r²SCAN run on Sc2N [P63mc], +1.2% biaxial strain in the (11-20) plane (remark: without LO-TO splitting) finished: highest-frequency Γ mode without LO–TO splitting = 458 cm-1
GGA-PBEsol run on cristobalite-type BAsO4 [I-4], +2.4% biaxial strain in the (110) plane, other dimensions held (remark: without LO-TO splitting) finished: highest-frequency Γ mode without LO–TO splitting = 940 cm-1
HSE run on Mg6In2C [P4/mmm] (remark: without LO-TO splitting) finished: highest-frequency Γ mode without LO–TO splitting = 549 cm-1
MACE-MPA-0 (machine-learned potential) run on LuY2AlO6 [P3m1] (remark: without LO-TO splitting) finished: highest-frequency Γ mode without LO–TO splitting = 678 cm-1
HSE run on TiZn2O4 [P-3m1] (remark: without LO-TO splitting) finished: highest-frequency Γ mode without LO–TO splitting = 781 cm-1 [measured: TiZn2O4 (alloy, Fd-3m): highest zone-centre phonon 721 cm⁻¹ (295 K, polarized Raman)]
r²SCAN run on Cu2Rh4Zr5Hf [I4mm], +1.5% biaxial strain in the (110) plane (remark: without LO-TO splitting) finished: highest-frequency Γ mode without LO–TO splitting = 207 cm-1
optB88-vdW run on PdRuZr2 [Fm-3m] (remark: without LO-TO splitting) finished: highest-frequency Γ mode without LO–TO splitting = 186 cm-1
rigid-ion Morse (force field) run on Gd2Si2O7 [C2/m], +1.5% biaxial strain in the (100) plane (remark: without LO-TO splitting) finished: highest-frequency Γ mode without LO–TO splitting = 972 cm-1
GGA-PBEsol run on scheelite-type VYO4 (remark: without LO-TO splitting) finished: highest-frequency Γ mode without LO–TO splitting = 832 cm-1 [measured: highest zone-centre phonon 829.4 cm⁻¹ (Raman scattering)]
MACE-MPA-0 (machine-learned potential) run on ZnCdMg2Se4 [Cm] (remark: without LO-TO splitting) finished: highest-frequency Γ mode without LO–TO splitting = 273 cm-1
PBE0 run on LaKO2 [P63/mmc] (remark: without LO-TO splitting) finished: highest-frequency Γ mode without LO–TO splitting = 451 cm-1
HISS run on SnInCu2Pd2 [I4mm] (remark: without LO-TO splitting) finished: highest-frequency Γ mode without LO–TO splitting = 196 cm-1
GGA-PBEsol run on Ni5Fe [P4/mmm] (remark: without LO-TO splitting) finished: highest-frequency Γ mode without LO–TO splitting = 299 cm-1
SevenNet-l3i5 (machine-learned potential) run on Pb4SSeTe2 [P3m1] (remark: without LO-TO splitting) finished: highest-frequency Γ mode without LO–TO splitting = 196 cm-1
GGA-PBEsol run on MoMgN2 [P63/mmc], -1% uniaxial strain along [0001] (remark: without LO-TO splitting) finished: highest-frequency Γ mode without LO–TO splitting = 790 cm-1
PET-MAD-S 1.6+D3(BJ) (machine-learned potential) run on Bi2Sb2S3Te3 [R-3m], +2.25% shear strain between [1-100] and [0001] (remark: without LO-TO splitting) finished: highest-frequency Γ mode without LO–TO splitting = 247 cm-1
GGA-PBEsol run on Ti2SiC [P4/mmm], -1% uniaxial strain along [100] (remark: without LO-TO splitting) finished: highest-frequency Γ mode without LO–TO splitting = 558 cm-1
SevenNet-l3i5 (machine-learned potential) run on RhNb [P4/mmm], +1.6% biaxial strain in the (100) plane, other dimensions held (remark: without LO-TO splitting) finished: highest-frequency Γ mode without LO–TO splitting = 131 cm-1
GGA-PBEsol run on Y2BiO2 [I4/mmm], +3% uniaxial strain along [100] (remark: without LO-TO splitting) finished: highest-frequency Γ mode without LO–TO splitting = 531 cm-1
GGA-PBEsol run on Pb4S3Te [R3m] (remark: without LO-TO splitting) finished: highest-frequency Γ mode without LO–TO splitting = 241 cm-1
r2SCAN+D4 run on Ba2CN2Br2 [C2/m], -1.5% biaxial strain in the (001) plane (remark: without LO-TO splitting) finished: highest-frequency Γ mode without LO–TO splitting = 2009 cm-1
SevenNet-l3i5 (machine-learned potential) run on Nb2B [R3m], on the lattice of Zr2B (remark: without LO-TO splitting) finished: highest-frequency Γ mode without LO–TO splitting = 449 cm-1
r²SCAN run on ZnPb2SSe2 [P3m1] (remark: without LO-TO splitting) finished: highest-frequency Γ mode without LO–TO splitting = 288 cm-1
GGA-PBEsol run on Bi3AgS6 [P-1] (remark: without LO-TO splitting) finished: highest-frequency Γ mode without LO–TO splitting = 333 cm-1
GGA-PBEsol run on SnCuIrHf [I-4m2] (remark: without LO-TO splitting) finished: highest-frequency Γ mode without LO–TO splitting = 168 cm-1
r²SCAN run on Sn2ZnFeO6 [R3] (remark: doubtful: the run may have ended in a false, metastable or unconverged electronic or spin state; without LO-TO splitting) finished: highest-frequency Γ mode without LO–TO splitting = 614 cm-1
HSE run on W2B3 [Imm2] (remark: without LO-TO splitting) finished: highest-frequency Γ mode without LO–TO splitting = 836 cm-1
GGA-PBEsol run on Al4HgAs4S [R3m] (remark: without LO-TO splitting) finished: highest-frequency Γ mode without LO–TO splitting = 451 cm-1
GGA-PBEsol run on AlZn2 [Cmmm] (remark: without LO-TO splitting) finished: highest-frequency Γ mode without LO–TO splitting = 262 cm-1
MACE-MPA-0+D3(BJ) (machine-learned potential) run on BiSBr [P21/m] (remark: without LO-TO splitting) finished: highest-frequency Γ mode without LO–TO splitting = 270 cm-1 [measured: BiSBr (Pnma): highest zone-centre phonon 286.7 cm⁻¹ (Raman spectroscopy)]
HSE run on A15 SnV3, -0.5% uniaxial strain along [110] (remark: without LO-TO splitting) finished: highest-frequency Γ mode without LO–TO splitting = 270 cm-1
r²SCAN run on Rh2CuAl [Fm-3m] (remark: without LO-TO splitting) finished: highest-frequency Γ mode without LO–TO splitting = 306 cm-1